Compound  Symmetry  Theory  Remark  Highest optical phonon frequency at Γ [cm⁻¹]  experimental value
SrSn(PO4)2  C2/c  r²SCAN  without LO-TO splitting  1199  -
BaSr2Hf2O7  I4/mmm  r²SCAN  without LO-TO splitting  685  -
AgMnTeO6  P-31c  r²SCAN  has imaginary modes; without LO-TO splitting  680  -
La2Mn3Sb3O14  C2/m  r2SCAN+U  has imaginary modes; without LO-TO splitting  774  -
Ba3TiMo2O9  C2  r2SCAN+U  without LO-TO splitting  734  -
Bi4MnSe7  Cm  r2SCAN+rVV10  has imaginary modes; without LO-TO splitting  216  -
BaCaCrF7  P2/c  r2SCAN+U  without LO-TO splitting  619  -
quartz-type BPO4  P3121  r²SCAN  without LO-TO splitting  1291  -
Bi(SeO3)Cl  Pnma  r²SCAN  without LO-TO splitting  833  -
CaLaMo2O8  I-4  r2SCAN+U  without LO-TO splitting  888  -
InVO4  Pnc2  r²SCAN  without LO-TO splitting  883  InVO4 (Cmcm): highest zone-centre phonon = 918 cm⁻¹ (Raman)
Cu3Mg2SbO6  R-3c  r²SCAN  without LO-TO splitting  754  -
C8H10CoN4O6S2  P-1  r2SCAN+rVV10  without LO-TO splitting  3494  -
pyrochlore Bi2Sn2O7  -  r²SCAN  has imaginary modes; without LO-TO splitting  714  -
La4Cu4O4Se3S  P4mm  r²SCAN  without LO-TO splitting  531  -
GaPSe4  P2_1/c  r2SCAN+rVV10  without LO-TO splitting  467  -